Computed values

| crystal | space group | system | method | remark | highest optical phonon frequency at Γ [cm-1] | experiment |
|---|---|---|---|---|---|---|
| FePd6Cu | P4/mmm | - | EAM (force field) | without LO-TO splitting | 226 | - |
| Fr$_3$HI$_2$ | P$\bar{3}$m1 | - | PET-MAD-S 1.6+D3(BJ) (machine-learned potential) | without LO-TO splitting | 342 | - |
| Hf$_2$Zn$_3$Si | Fmmm | - | PET-OMAD-S (machine-learned potential) | without LO-TO splitting | 355 | - |
| Pt$_4$CuAl$_5$ | P4/mmm | - | MACE-MPA-0 (machine-learned potential) | without LO-TO splitting | 331 | - |
| MoNi$_3$Ge$_2$Si$_2$ | Amm2 | - | SevenNet-0 (machine-learned potential) | without LO-TO splitting | 389 | - |
| ordered ZnSe$_{0.25}$S$_{0.25}$Te$_{0.5}$ | I$\bar{4}$ | - | SevenNet-l3i5 (machine-learned potential) | without LO-TO splitting | 265 | - |
| Ta$_7$W | Cmmm | - | EAM (force field) | without LO-TO splitting | 165 | - |
| ordered Si$_{0.5}$Ge$_{0.25}$Sn$_{0.25}$ | Pmm2 | - | PET-OMAD-S (machine-learned potential) | without LO-TO splitting | 448 | - |
| InAl3AsSb3 | R3m | - | SevenNet-l3i5 (machine-learned potential) | without LO-TO splitting | 328 | - |
| TiTcPtAl | F$\bar{4}$3m | - | GGA-PBEsol | without LO-TO splitting | 315 | - |
| MgZr$_4$N$_5$ | Immm | - | PET-MAD-S 1.6 (machine-learned potential) | without LO-TO splitting | 528 | - |
| La$_2$S$_2$HF | P$\bar{6}$m2 | - | GGA-PBEsol | without LO-TO splitting | 1013 | - |
| CSi$_7$ | I$\bar{4}$2m | - | GGA-PBEsol | without LO-TO splitting | 696 | - |
| LaFe$_2$Si | P6$_3$/mmc | - | GGA-PBEsol | without LO-TO splitting | 424 | - |
| Ti$_3$AlTe$_6$ | R$\bar{3}$ | - | PET-OMat-S (machine-learned potential) | without LO-TO splitting | 259 | - |
| PbSn4O9 | C2 | - | GGA-PBEsol | without LO-TO splitting | 784 | - |
| ordered CaZnGe$_{0.5}$Sn$_{0.5}$ | P$\bar{6}$m2 | - | r²SCAN | without LO-TO splitting | 234 | - |
| rock-salt HfC | - | - | GGA-PBEsol | without LO-TO splitting | 456 | - |
| Na2H4ScO4Cl | P4/nmm | - | MACE-MPA-0+D3(BJ) (machine-learned potential) | without LO-TO splitting | 3515 | - |
| CO$_2$ | P4$_2$/mnm | at 2 GPa | rev-vdW-DF2 | without LO-TO splitting | 2336 | CO2 (alpha-CO2 (cubic), Pa-3): highest zone-centre phonon 2344 cm⁻¹ (film, 65 K, infrared transmission spectroscopy) |
| TaNb$_2$VN$_4$ | Pmm2 | +3% biaxial strain in the (001) plane | GGA-PBEsol | without LO-TO splitting | 620 | - |
| Na$_2$CaGe | Fm$\bar{3}$m | - | GGA-PBEsol | without LO-TO splitting | 198 | - |
| Zr$_8$Co$_4$SnSb$_3$ | Cm | - | PET-OMat-S (machine-learned potential) | without LO-TO splitting | 234 | - |
| La$_2$Mn$_2$CGe$_2$ | C2/m | - | PET-OMat-S (machine-learned potential) | without LO-TO splitting | 689 | - |